| Crystal | Space group | System | Theory | Remark | Result | experiment |
|---|---|---|---|---|---|---|
| monoclinic HfO2 | P21/c | - | DD-RSH-CAM | - | theoretical band gap 6.72 eV | band gap = 5.8 eV (monoclinic) |
| Hg6TeS5 | P31m, #157 | - | PET-OMat-S+D3(BJ) (machine-learned potential) | - | elastic constant C44 8.80 GPa; Poisson's ratio (Hill average) 0.394; longitudinal speed of sound in a polycrystal 2.983 km/s; transverse speed of sound in a polycrystal 1.246 km/s; elastic Debye temperature 139.2 K | - |
| iodotrifluoromethane | Cmc2_1, #36 | (010) in-plane biaxial strain of -0.75% | PBEsol+D3 | - | theoretical band gap 2.97 eV | - |
| Ni5CoFeMn | P4/mmm, #123 | - | PBEsol | - | volume 10.7 Å³ per atom | - |
| PbIr2Ca2 | Immm, #71 | - | OFR2 | doubtful: it includes the strain energy of another functional's geometry | formation energy -0.40 eV per atom | - |
| CoRu7W2 | P3m1, #156 | sheared by +2.25% between the [1-100] and [0001] axes | BEEF-vdW | - | density of states within about 0.2 eV of the Fermi level 0.916 states/eV per atom; spin polarisation near the Fermi level -2.95 %; largest spin moment on one atom 0.612 μB | - |
| AlGaZnSe4 | I-4, #82 | constrained to the ZnGaAlS4 lattice | HSE06@PBE | - | theoretical smallest direct gap 3.073 eV | - |
| In4AlP4As | R3m | -1% biaxial strain in the (11-20) plane | r²SCAN | - | hole mass (harmonic mean over directions) 0.213 m_e; energy relative to the unstrained cell 2.226 meV/atom; mean in-plane stress, positive in tension -1.415 GPa | - |
| C20H24N4O10 | P-1 | - | mTASK | doubtful | electron effective mass 8.10 electron masses | - |
| Au7Ru | Fm-3m, #225 | - | vdW-DF3-opt1 | - | formation energy 0.22 eV per atom | - |
| NaLuAg2Cl6 | R3 | at 6 GPa | HSE06 | - | theoretical smallest direct gap 4.661 eV | - |
| NiCo3Ti4 | Amm2, #38 | - | PET-OMat-S (machine-learned potential) | - | volume 13.5 Å³ per atom | - |
| Ge6SnSe8 | R-3, #148 | - | TASK | doubtful | hole mass (harmonic mean over directions) 1.838 m_e | - |
| Ga6PdBa | P4/mmm, #123 | +2% equibiaxial strain in (001), other strain components zero | r²SCAN | - | mean distance to the nearest neighbour 2.735 Å; shortest distance from Ga to its first shell of neighbours 2.605 Å; longest distance from Ga to its first shell of neighbours 2.684 Å | - |
| Au4PdY | F-43m, #216 | - | HISS | - | theoretical band gap 0.00 eV | - |
| WRb4O5 | I4, #79 | - | r²SCAN | - | volume 20.1 Å³ per atom | - |
| Hg2GeSe4 | I-42m | - | PBEsol | - | formation energy -0.24 eV per atom | - |
| V2La3N6 | I4/mmm, #139 | - | PBEsol | - | theoretical band gap 0.00 eV | - |
| ZrTiMo2Si2 | Pmn21 | - | PBEsol | - | lowest optical phonon at the zone centre (negative if imaginary) 128.9 cm⁻¹ | - |
| Ag5ZrSc4 | P4/mmm, #123 | - | r²SCAN+SOC | - | volume 19.9 Å³ per atom | - |
| epsilon-iron monosilicide | - | - | r²SCAN | - | bulk modulus 244 GPa | bulk modulus = 178 GPa (X-ray diffraction in a diamond anvil cell) |
| Cu2SiSe3 | Cc, #9 | - | PBEsol | - | onset of strong absorption (10 per μm) 1.251 eV; reflectance at 589 nm 34.46 %; refractive index at 589 nm 3.533; extinction coefficient at 589 nm 1.006; refractive index at 193 nm 2.114; extinction coefficient at 193 nm 2.122 | - |
| MoNbS4 | P-3m1, #164 | - | PBEsol | doubtful: it includes the strain energy of another functional's geometry | formation energy -1.05 eV per atom | - |
| Fe3Mo | Pm-3n | on the lattice of CrFe3 | PET-OMat-S (machine-learned potential) | - | shear modulus (Hill average) 87.87 GPa; Young's modulus (Hill average) 234.4 GPa; elastic constant C11 482.9 GPa; elastic constant C12 111.8 GPa; elastic constant C44 50.49 GPa; Poisson's ratio (Hill average) 0.334 | - |
| Hf2CN | P4/mmm, #123 | - | r²SCAN-L | - | density of states within about 0.4 eV of the Fermi level 0.208 states/eV per atom; energy relative to the Pmm2 order 0.096 meV/atom | - |
| alpha-elemental chromium | - | sheared by +4.5% between the [001] and [110] axes | PBEsol | - | theoretical band gap 0.00 eV | unstrained Cr (Im-3m): band gap = 0 eV (a metal, no gap) |
| moly disulfide | Pa-3, #205 | 2 GPa | LDA | doubtful | spin polarisation near the Fermi level 2.82 % | - |
| ordered PbS0.2Se0.8 | I4/m, #87 | - | PBEsol | - | lattice constant a 9.572 Å; lattice constant c 6.059 Å; density 8.279 g/cm³; mean distance to the nearest neighbour 2.993 Å | - |
| CuK2C2O6 | Fdd2, #43 | - | HSE06 | - | magnetic moment 0.09 μB per atom | - |
| C4H9PO4S | Pc, #7 | - | HSE06+D3 | - | density 1.472 g/cm³; mean distance to the nearest neighbour 1.245 Å; lattice constant a 7.139 Å; lattice constant b 5.170 Å; lattice constant c 13.22 Å; β of the conventional cell 121.6 ° | - |
| W4VGe3 | I4/mcm, #140 | (001) in-plane biaxial strain of -1.5% | PBEsol | - | energy relative to the unstrained cell 10.67 meV/atom; mean in-plane stress, positive in tension -7.845 GPa | - |
| Ni4Zr2HfGe2Si2 | Immm, #71 | - | r²SCAN | - | volume 14.4 Å³ per atom | - |